Simulation summary

kyawthuite (BiSbO4) (space group No. 15) was studied in SCAN, where its mean electron mass equals 0.68 electron masses. Within DFT-PBE, Mo (space group No. 229) is found to have a bulk modulus of 260 GPa. Experiment gives Mo (Im-3m) a bulk modulus of 272.5 GPa (300 K). Within DFT-r2SCAN, AgAuF4 (space group I4/mcm) (-2% biaxial strain in the (001) plane) is found to have a lattice constant a of 5.590 Å, a lattice constant c of 11.02 Å, a density of 7.344 g/cm³, a mean distance to the nearest neighbour of 2.048 Å, a shortest distance from Ag to its first shell of neighbours of 2.472 Å and a longest distance from Ag to its first shell of neighbours of 2.472 Å. When unstrained AgAuF4 (I4/mcm) is measured, a = 5.791, c = 10.817 Å (synchrotron powder XRD). FeIr3PtNi3 (space group No. 115) was studied in DFT-r2SCAN, where its density of states within about 0.2 eV of the Fermi level equals 0.991 states/eV per atom, its spin polarisation near the Fermi level equals 5.48 % and its largest spin moment on one atom equals 3.019 μB.